Computed values

Task: estimate the r²SCAN result for the (10-11) surface of Fe3Ga2 in R-3m (10.1 Å film).
Answer: work function Φ 4.37 eV

Task: estimate the r²SCAN result for the cubic MnRuIrGe (1 1 0) surface in F$\bar{4}$3m (4.2 Å thick film) (remark: doubtful).
Answer: work function Φ 4.47 eV

Q: What does HSE give for a V$_\text{Pt}^{×}$ center (site 2 of 5) in triclinic Pt$_5$Cu$_4$ in P1 (supercell of 36 atoms, under platinum-rich conditions) (remark: doubtful: it includes the strain energy of another functional's geometry)?
A: The E$_{form}$ is 1.35 eV.

Task: estimate the MACE-MPA-0 (machine-learned potential) result for BaCuO2 in P3121 (remark: without LO-TO splitting).
Answer: highest Γ-point phonon frequency 543 cm⁻¹

Q: What does r²SCAN+D3(BJ) give for monoclinic InGa$_5$Te$_3$Se$_3$ in Cm?
A: The avg. distance from Ga to its 4 NNs is 2.539 angstrom.

Task: estimate the r²SCAN result for MgLa2RhO6 in P21/c.
Answer: a 5.582 angstrom, cell parameter along the b axis 5.621 angstrom, unit-cell parameter c 9.597 angstrom, mass density 6.764 g/cm³, avg. NN distance r$_{NN}$ 2.084 angstrom and β angle of the conventional unit cell 125.2 °
Experiment gives it a = 5.579 Å (powder, X-ray diffraction, on the paper's own axes).

Q: What does GGA-PBEsol give for monoclinic Hf$_5$ZrO$_2$ in C2?
A: The calculated band gap E$_g$ is 0.00 eV.

Q: What does HISS give for the (010) surface of GdO2 in C2/m (5.8 Å film) (remark: doubtful: it includes the strain energy of another functional's geometry)?
A: The surface formation energy is 1.39 J m⁻².

Task: estimate the PET-OMat-S (machine-learned potential) result for orthorhombic NbMo$_3$Ir$_6$Co$_6$ in Imm2.
Answer: S-wave velocity of the polycrystalline material 3.114 km/s and Θ$_D$ (elastic) 434.1 K

Q: What does r²SCAN give for an Al$_\text{Co}^{×}$ center (site 4 of 4) in trigonal TiNbCo$_8$Al$_2$ in P3m1 (simulation box of 36 atoms) (remark: doubtful)?
A: The D(E) averaged from about 0.4 eV below to about 0.4 eV above E$_F$ is 0.936 states/eV per atom, the spin polarization near the Fermi level is -37.66 %, the net spin magnetization integrated over the cell is 29.34 Bohr magnetons and the highest spin moment of any atom is 1.865 Bohr magnetons.

Task: estimate the HSE result for Pd substituting for Cu (8-fold site) in Sr5Cu3 in Fmmm (1 in 12).
Answer: D(E) averaged from about 0.4 eV below to about 0.4 eV above E$_F$ 0.572 states/eV per atom

Task: estimate the HISS result for trigonal NbVI$_6$ in P$\bar{3}$1m (remark: doubtful).
Answer: calculated largest E$_g$ near the Fermi energy 1.578 eV and calculated ε(lowest unoccupied) − ε(highest occupied) 1.578 eV

Task: estimate the GGA-PBEsol result for a V$_\text{Pt}^{×}$ center (4-fold site) in tetragonal Ca$_2$Pt$_3$NiGe$_4$ in P$\bar{4}$m2 (simulation box of 30 atoms).
Answer: D(E) averaged from about 0.4 eV below to about 0.4 eV above E$_F$ 0.495 states/eV per atom

Task: estimate the PBEsol+DMFT result for B2 CoAl in Pm$\bar{3}$m.
Answer: largest long-lived d-shell local moment in the paramagnetic state 0.152 Bohr magnetons and largest instantaneous d-electron local moment 1.313 Bohr magnetons

Q: What does rev-vdW-DF2 give for a V$_\text{Zr}^{×}$ center (next to 2 Ge and 2 Si) in monoclinic Zr$_3$GeSi in C2/m (relative to the pure elements, supercell of 30 atoms) (remark: doubtful: it includes the strain energy of another functional's geometry)?
A: The E$_{form}$ is 3.24 eV.

Task: estimate the GW (G0W0@r²SCAN) result for Br substituting for Cl (1-fold site) in H4Pb2CuO4Cl2 in P4mm (1 in 4).
Answer: calculated largest E$_g$ near the Fermi energy 3.466 eV and calculated ε(lowest unoccupied) − ε(highest occupied) 3.466 eV

Q: What does G0W0+BSE give for rhombohedral Mg$_2$Al$_3$GaO$_8$ in R$\bar{3}$m?
A: The n(589 nm) with excitonic effects is 1.762.

Task: estimate the HSE result for tetragonal AgCuTl$_2$Cl$_6$ in I4/mmm.
Answer: D(E) averaged from about 0.4 eV below to about 0.4 eV above E$_F$ 0.147 states/eV per atom

Q: What does GGA-PBEsol give for N substituting for O (4-fold site) in Y6UO12 in R-3 (1 in 24)?
A: The calculated largest E$_g$ near the Fermi energy is 0.606 eV and the calculated ε(lowest unoccupied) − ε(highest occupied) is 0.584 eV.

Task: estimate the r²SCAN+SOC result for tetragonal CuSn$_4$ in P4/nbm.
Answer: D(E) averaged from about 0.2 eV below to about 0.2 eV above E$_F$ 0.412 states/eV per atom

Task: estimate the mTASK result for tetragonal Ag$_2$CdGeTe$_4$ in I$\bar{4}$.
Answer: conduction-band effective mass 0.10 mₑ

Task: estimate the GGA-PBEsol result for Cd substituting for In (site 1 of 2) in InBP2 in P3m1 (1 in 8).
Answer: D(E) averaged from about 0.4 eV below to about 0.4 eV above E$_F$ 0.181 states/eV per atom

Q: What does PBEsol+DMFT give for a Ni$_\text{Ag}$ center in orthorhombic AgMnSnSe$_4$ in Imma (1 out of 4)?
A: The largest long-lived d-shell local moment in the paramagnetic state is 3.616 Bohr magnetons and the largest instantaneous d-electron local moment is 3.791 Bohr magnetons.

Task: estimate the r²SCAN result for tetragonal LaPdZnGe$_2$ in I$\bar{4}$m2.
Answer: a 4.267 angstrom and unit-cell parameter c 10.62 angstrom